Ti7Mn4Co4Ga in P-43m, double counting: fixed, bands: pbesol, kelvin: 600 by PBEsol+DMFT at 600 K with a fixed double counting, paramagnetic -> energy gap from paramagnetic DMFT 0.0 eV, DMFT quasiparticle mass enhancement m*/m_b 1.23, DMFT electronic specific heat coefficient per formula unit 16.5 mJ/(mol K²), long-time μ_loc (DMFT) 0.16 μB, max. local √⟨m_z²⟩ (DMFT) 1.82 μB
CuAuTa₂Se₅ in P2₁/m by r2SCAN+rVV10 -> formation enthalpy -0.66 eV atom⁻¹
Sc₃MgPtP₅ in P3m1 by r2SCAN+rVV10 -> volumetric mass density 4.62 g cm⁻³, decomposition energy (negative if stable) 102 meV/atom, cohesive energy 5.08 eV atom⁻¹, N(E_F) 0.15 per eV per atom
SrReO₃ in Cmc2₁ by r²SCAN -> formation enthalpy -2.30 eV atom⁻¹
BiNi₂ScO₆ in R3, pH: 13 by a Pourbaix diagram (r2SCAN+U, with tabulated energies of ions and oxides) -> Gibbs free energy relative to the stable Pourbaix phases at 1.23 V and pH 13 0.04 eV atom⁻¹, fraction of atoms, not counting oxygen and hydrogen, that pass into solution or the gas phase at pH 13 and a potential of 1.23 V 0.00 %, volume ratio of oxygen-containing solid products to the parent phase at pH 13 and 1.23 V 1.2
Sc₂W in P4/nmm by r²SCAN (remark: the magnetic order is undecided) -> largest local moment 0.61 μB, μ_0M 0.30 T, absolute spin polarisation at the Fermi level 33 %, lowest energy among non-FM spin configurations, referenced to FM 0.0 meV per magnetic atom
SbBr₃Cl₆ in P1̄ by G0W0 with spin-orbit coupling -> calculated energy gap 3.49 eV
Ca₃LaGaSb₄ in Cc by r²SCAN -> formation enthalpy -1.10 eV atom⁻¹
Y₃Fe₂Si₄ in Amm2 by r²SCAN -> bulk modulus B 101 GPa
CsBaLaIrO₆ in F4̄3m by r²SCAN -> first-step weight loss due to O₂ release 1.1 %
MnTiO₄ in I4₁md by r²SCAN -> altermagnetic (AM) stabilisation energy ΔE = min(E_non-AM) − min(E_AM) -7.2 meV per magnetic atom
LiBr in P63/mmc by r2SCAN+rVV10 -> cell volume per atom 20.1 Å³/atom [measured: LiBr (Fm-3m): volume = 20.81 Å³/atom (diffraction)]
U₂Os₃Si in P6₃/mmc by r²SCAN -> formation enthalpy -0.42 eV atom⁻¹
Sc₃N(101̄4) in P3̄m1 by r²SCAN -> surface energy γ 1.26 J m-2
Fe4GaSb3 in P63/mmc by r²SCAN -> formation enthalpy 0.12 eV atom⁻¹
Pb₂TiO₃ in P2₁/m by r2SCAN+U+rVV10 -> net spin moment 0.00 μ_B/atom